First-principles data

* Ru₄Cu₃Al₃ (Cm, #8), +1.6% biaxial strain in the (001) plane, other dimensions held: DFT-PBEsol D(E) averaged from about 0.2 eV below to about 0.2 eV above E_F 0.878 states/eV per atom, strain-induced change in total energy 7.994 meV/atom, mean in-plane stress σ_∥ (positive = tensile) 6.147 GPa
* Ta8W (I4/mmm): DFT-PBEsol D(E) averaged from about 0.2 eV below to about 0.2 eV above E_F 1.182 states/eV per atom
* Cs₂Na₂HfSe₄ (C222, #21): vdW-DF3-opt1 (remark: doubtful: it includes the strain energy of another functional's geometry) ΔE_f -1.28 eV per atom
* MgSn₃O₄ (P4mm, #99), at 2 GPa: r²SCAN+D3(BJ) cell length a 3.804 angstrom, length of lattice vector c 8.961 angstrom, ρ_calc 5.690 g cm⁻³, ⟨d_NN⟩ 2.114 angstrom, smallest first-neighbour distance of tin 2.186 angstrom, maximum first-shell bond length around tin 2.247 angstrom
* Eu4Sb2O (I4/mmm): DFT-HSE06 magnetization M 4.00 μB per atom
* CsFeO6I (P312), at 5 GPa: DFT-r2SCAN calculated bandgap energy 0.89 eV
* Co₂Ni₃Al₃ (P4/mmm, #123): PET-OMat-S (machine-learned potential) arithmetic mean of the Voigt and Reuss shear moduli 60.68 GPa, Young's modulus E in the Hill approximation 161.9 GPa, VRH Poisson's ratio 0.334
* LiHS (Pmc2₁, #26): PET-OMAD-S+D3(BJ) (machine-learned potential) cell volume per atom 14.2 Å^3/atom; vs expt.: volume 15.81 Å³/atom (diffraction)
* MgNi₂Ga (P4₂/mmc, #131): MACE-MPA-0 (machine-learned potential) cell volume per atom 13.2 Å^3/atom
* Co₄Sb₄SeS₃ (R3, #146): rSCAN (remark: doubtful: it includes the strain energy of another functional's geometry) ΔE_f -0.35 eV per atom
* Ti₂NbNi₃Cu₃Al₃ (Imm2, #44), at 15 GPa: DFT-PBEsol D(E) averaged from about 0.4 eV below to about 0.4 eV above E_F 0.351 states/eV per atom
* Cs₂MgGe (Cmcm, #63): SOGGA ΔE_f -0.05 eV per atom
* PbSn2ZnS4 (P2/m): DFT-r2SCAN ΔE_f -0.45 eV per atom
* Ni₂CuGa (P4/mmm, #123): SCAN+rVV10 D(E) averaged from about 0.2 eV below to about 0.2 eV above E_F 0.311 states/eV per atom
* MgSn₄S₅ (I4/m, #87): DFT-PBEsol (remark: doubtful: the cell is unstable against strain in DFT) elastic modulus C44 6.99 GPa, VRH Poisson's ratio 0.327
* Zr₈Ni (I4/mmm, #139): MACE-MPA-0 (machine-learned potential) (remark: without LO-TO splitting) ω_max(Γ) 155 cm-1
* Zr₆RuRh (I4/mmm, #139): DFT-r2SCAN cell length a 4.660 angstrom, length of lattice vector c 14.85 angstrom, ρ_calc 7.735 g cm⁻³, ⟨d_NN⟩ 2.908 angstrom
* In3Ga4P6As (Cm): DFT-r2SCAN ΔE_f -0.43 eV per atom
* AlTa₃C₄ (C2/m, #12): DFT-PBEsol cell volume per atom 10.6 Å^3/atom
* CoRh₄Ni₂Cu (P4mm, #99): DFT-HSE06 (remark: doubtful) ΔE_f -0.06 eV per atom
* MgCrMn2B4 (Pmmm): HISS cell volume per atom 8.8 Å^3/atom
* Ru₂Te₃ (R3̄, #148): optB86b-vdW calculated bandgap energy 0.00 eV
* Mn₂IrRh₂PtAl₂ (I4̄, #82): HSEsol (remark: doubtful: it includes the strain energy of another functional's geometry) energy per atom referenced to the P4̄m2-ordered phase with 100% unlike pairs 12.50 meV/atom
* V₃PbC (Cmcm, #63), at 4 GPa: OFR2 D(E) averaged from about 0.2 eV below to about 0.2 eV above E_F 0.637 states/eV per atom
* CuAgBiO₃ (Pc, #7): SevenNet-0+D3(BJ) (machine-learned potential) cell volume per atom 14.5 Å^3/atom
* TaMoCo₃Ni₃ (Amm2, #38): EAM (force field) lowest zone-center optical phonon frequency (negative if imaginary) 55.50 cm-1
* Y₄Al₅Zn (Amm2, #38), +1% uniaxial strain along [100]: MACE-MPA-0 (machine-learned potential) strain-induced change in total energy 0.803 meV/atom, tension-positive uniaxial stress 1.170 GPa
* ordered Sc₀.₅In₀.₅N (P3m1, #156), -3.6% uniaxial strain along [0001], other dimensions held: DFT-r2SCAN (remark: doubtful) strain-induced change in total energy 6.662 meV/atom
* FeRuAg₂O₈ (I4̄, #82): DFT-r2SCAN D(E) averaged from about 0.4 eV below to about 0.4 eV above E_F 0.237 states/eV per atom, electron spin polarization in an energy window around E_F 23.73 %, largest local spin magnetic moment μ_spin 1.270 Bohr magnetons
* Mn2Fe3Ga3 (Pmmm): DFT-r2SCAN magnetization M 1.69 μB per atom
* SrNiSO₆ (P312, #149): DFT-PBEsol bulk modulus B_0 128 GPa
* Ba₂Mg₂Sb₃ (C2/m, #12), +1% uniaxial strain along [001]: PET-OMat-S (machine-learned potential) strain-induced change in total energy 0.565 meV/atom, tension-positive uniaxial stress 0.519 GPa